O1 Ti6 in No. 162, +2.4% uniaxial strain along [0001]
functional: HSE06
lowest zone-centre optic mode frequency (negative when imaginary): 168.8 cm⁻¹

BaPt2As in I-42d
functional: HISS
remark: without LO-TO splitting
maximum zone-center phonon frequency (no LO-TO splitting): 323 cm⁻¹

Mg6 O8 Sn1 in No. 225
functional: PBEsol+D3(BJ)
E_form: -2.66 eV atom⁻¹

Cs2 I4 In1 Li1 in No. 10
functional: PBEsol
average volume per atom: 43.3 Å^3/atom

Hg1 Pb1 S1 Se1 in No. 186, at 1 GPa
functional: r2SCAN+rVV10
length of lattice vector a: 4.075 angstrom
length of lattice vector c: 15.37 angstrom
density: 7.799 g/cm3
avg. NN distance rNN: 2.657 angstrom
mean distance d_avg of the 4 nearest atoms from the Hg site: 2.590 angstrom

Ni1 Ru2 in No. 139
functional: r2SCAN+SOC
density of electronic states g(E) within roughly 0.2 eV on either side of the Fermi level: 1.180 states/eV per atom
average Fermi velocity: 3.803 10⁵ m/s

Al2 In1 O6 Sc1 in No. 164
functional: MACE-MPA-0 (machine-learned potential)
second-order elastic constant C44: 125.4 GPa
VRH Poisson's ratio: 0.283
longitudinal wave velocity of the polycrystalline aggregate: 8.159 km/s
vt (polycrystal): 4.487 km/s
Debye temperature (elastic): 670.8 K

Cu2 V1 Zn1 in No. 123
functional: PBEsol
remark: without LO-TO splitting
maximum zone-center phonon frequency (no LO-TO splitting): 261 cm⁻¹

Ir1 Ni1 Ta1 in No. 44
functional: r2SCAN
density: 16.79 g/cm3
avg. NN distance rNN: 2.664 angstrom
length of lattice vector a: 2.959 angstrom
b: 3.512 angstrom
length of lattice vector c: 8.219 angstrom
mean distance d_avg of the 12 nearest atoms from the Ni site: 2.731 angstrom

RbLiBr2 in Immm
functional: r2SCAN
remark: without LO-TO splitting
maximum zone-center phonon frequency (no LO-TO splitting): 371 cm⁻¹

Bi2 Se3 in No. 164
functional: rVV10
remark: without LO-TO splitting
maximum zone-center phonon frequency (no LO-TO splitting): 171 cm⁻¹
expt.: Bi2 Se3 (R-3m): highest zone-centre phonon = 173 cm⁻¹ (Raman)

Cu4 Ni1 Zr1 in No. 216, on the lattice of ZrAuCu4
functional: HSE06
density of electronic states g(E) within roughly 0.2 eV on either side of the Fermi level: 0.324 states/eV per atom

Hg1 Se1 Te2 Zn2 in No. 44, +1% uniaxial strain along [010], other dimensions held
functional: Stillinger-Weber (force field)
lowest zone-centre optic mode frequency (negative when imaginary): 55.10 cm⁻¹

Cd1 Lu3 N1 in No. 221
functional: LDA (VWN)
density of electronic states g(E) within roughly 0.2 eV on either side of the Fermi level: 0.816 states/eV per atom

HfZr2TiN4 in Pmm2
functional: PBEsol
bulk modulus: 275 GPa

C4 Ge1 Si4 Sn1 in No. 8
functional: HSE06
average volume per atom: 13.0 Å^3/atom

Pt4Pd4ZnAg in C2/m
functional: PET-MAD-S 1.6 (machine-learned potential)
polycrystalline shear modulus in the Voigt-Reuss-Hill approximation: 42.88 GPa
VRH Young's modulus: 119.1 GPa
largest normal-mode wavenumber at the simulation cell's Brillouin-zone center: 210.2 cm⁻¹
mixing enthalpy with respect to Immm Pt2Pd2Zn and Immm Pt2Pd2Ag: 6.521 meV/atom
VRH Poisson's ratio: 0.389
longitudinal wave velocity of the polycrystalline aggregate: 3.950 km/s

Al1 Cu1 Ru2 in No. 123
functional: HSEsol
remark: doubtful
average Fermi velocity: 5.144 10⁵ m/s

Sc3Ir3Co3AlIn2 in Imm2
functional: HSE12s
density of electronic states g(E) within roughly 0.4 eV on either side of the Fermi level: 0.223 states/eV per atom
mixing enthalpy with respect to F-43m ScIrCoAl and F-43m ScIrCoIn: 2.136 meV/atom

O8 Pb1 Si1 Sn2 in No. 65
functional: PBEsol
bulk modulus: 193 GPa

In5 S3 Sb3 in No. 25, on the lattice of In5Sb3Se3
functional: r2SCAN
remark: without LO-TO splitting
maximum zone-center phonon frequency (no LO-TO splitting): 363 cm⁻¹

Ba1 F3 Rb1 in No. 161
functional: PBEsol
polycrystalline shear modulus in the Voigt-Reuss-Hill approximation: 11.55 GPa
VRH Young's modulus: 30.86 GPa
second-order elastic constant C11: 55.10 GPa
second-order elastic constant C12: 31.37 GPa
second-order elastic constant C13: 23.86 GPa

Pt1 Ta1 in No. 129
functional: PET-OMAD-S (machine-learned potential)
remark: without LO-TO splitting
maximum zone-center phonon frequency (no LO-TO splitting): 185 cm⁻¹

Cd1 Hg4 S1 Se4 in No. 44
functional: PBEsol
polycrystalline shear modulus in the Voigt-Reuss-Hill approximation: 14.58 GPa
VRH Young's modulus: 40.09 GPa
VRH Poisson's ratio: 0.374
longitudinal wave velocity of the polycrystalline aggregate: 3.112 km/s
vt (polycrystal): 1.395 km/s
Debye temperature (elastic): 154.3 K

L10 PtMn, +2.25% biaxial strain in the (110) plane
functional: LDA (VWN)
density of electronic states g(E) within roughly 0.4 eV on either side of the Fermi level: 0.625 states/eV per atom
maximum spin magnetic moment on a single atom: 3.598 μB
expt.: unstrained PtMn (P4/mmm): ordered moment = 4.3 μB (for Mn, atomically ordered)

Co1 Ir2 in No. 164
functional: r2SCAN
average volume per atom: 13.3 Å^3/atom

Sc3VO4Br4 in Fmm2, at 3 GPa
functional: vdW-DF2
average volume per atom: 19.7 Å^3/atom

AgAl7 in Cmmm
functional: vdW-DF
remark: doubtful
density of electronic states g(E) within roughly 0.2 eV on either side of the Fermi level: 0.327 states/eV per atom

H6 Lu1 Rh1 in No. 166
functional: r2SCAN
remark: without LO-TO splitting
maximum zone-center phonon frequency (no LO-TO splitting): 2089 cm⁻¹

Cd1 S3 Se2 Sn4 in No. 107, on the lattice of Pb4CdS3Se2
functional: optB88-vdW
density of electronic states g(E) within roughly 0.2 eV on either side of the Fermi level: 0.028 states/eV per atom

Al1 B3 P2 Sb2 in No. 35, at 3 GPa
functional: PBEsol
remark: without LO-TO splitting
maximum zone-center phonon frequency (no LO-TO splitting): 638 cm⁻¹

Al1 Cl5 Cs2 in No. 123
functional: r2SCAN
remark: without LO-TO splitting
maximum zone-center phonon frequency (no LO-TO splitting): 379 cm⁻¹